compound & symmetry & system & observed & method & remark & result \\
\hline
scandium aluminum germanide Sc$_{4}$Al$_{3}$Ge & Pmm2 & - & - & MACE-MPA-0 (machine-learned potential) & - & formation energy -0.5 eV atom⁻¹ \\
lead aluminum tin oxide PbAl$_{2}$SnO$_{6}$ & P4/mmm & fixed BaAl$_{2}$SnO$_{6}$ cell & - & mBEEF & - & electronic DOS in a window of about ±0.2 eV centered on the Fermi energy 0.210 states/eV per atom \\
BiAs$_{3}$Se$_{6}$ & P2$_{1}$/m & ε$_{biax}$ = -1.5% in the (001) plane & - & DFT-HSE06 & - & volume per atom 27 Å^3/atom \\
Ni3Se4 & R-3m & on the lattice of Pt3Se4 & unstrained Ni3Se4 (C2/m): band gap 0 eV (metallic, no gap) & PBEsol+DMFT & - & computed band gap 0.0 eV \\
In4SnC2Se & P-6m2 & - & - & PET-OMat-S (machine-learned potential) & without LO-TO splitting & top zone-centre optical mode 377 cm⁻¹ \\
hafnium vanadium germanide Hf$_{2}$VGe$_{2}$ & P4/mbm & - & - & DFT-HSE06 & - & formation energy -0.7 eV atom⁻¹ \\
C$_{6}$H$_{16}$CoN$_{10}$O$_{8}$ & P$\bar{1}$ & +3.6% biaxial strain parallel to (001), zero out-of-plane strain & - & rVV10 & - & magnetization M 0.1 μB/atom \\
Co-Cu compound Co$_{4}$Cu$_{3}$ & I4/mmm & uniaxially strained by -1% along [100] & - & DFT-r2SCAN & - & computed band gap 0.0 eV \\
2H-YCuO$_{2}$ & P6$_{3}$/mmc & ε$_{biax}$ = -1.5% in the (0001) plane & - & DFT-HSE06 & - & volume per atom 15 Å^3/atom \\
C$_{7}$H$_{9}$NO$_{2}$S & P1 & - & - & rVV10 & doubtful: the cell isn't fully relaxed; without LO-TO splitting & top zone-centre optical mode 3395 cm⁻¹ \\
Zr-Au-Al-Ga compound Zr$_{4}$Au$_{4}$AlGa$_{3}$ & P$\bar{4}$3m & +3% uniaxial deformation along [001], cell otherwise fixed & - & DFT-r2SCAN & - & computed band gap 0.7 eV \\
K$_{5}$AgO$_{2}$Se & P4/mmm & - & - & HISS & doubtful & m$_{e}$* 0.66 m_e \\
H$_{2}$VO$_{3}$ & C2/c & non-spin-polarized & - & DFT (LDA) & - & electronic DOS in a window of about ±0.4 eV centered on the Fermi energy 0.335 states/eV per atom \\
barium iridium oxide Ba$_{2}$IrO$_{4}$ & I4/mmm & ε$_{biax}$ = -0.8% in the (100) plane & - & DFT-HSE06 & - & electronic DOS in a window of about ±0.2 eV centered on the Fermi energy 0.359 states/eV per atom; E$_{strain}$ 0.483 meV per atom; average in-plane stress (tensile positive) -0.416 GPa \\
UNI & P4/nmm & - & - & rev-vdW-DF2+SOC & - & largest local spin magnetic moment μ$_{spin}$ 1.580 μ_B; highest atom-resolved orbital moment m$_{L}$ in absolute value 1.696 μ_B \\
Cs3RbOI2 & Immm & +2% biaxial strain in the (001) plane, other dimensions held & - & DFT-PBEsol & - & E$_{strain}$ 2.827 meV per atom; average in-plane stress (tensile positive) 0.508 GPa \\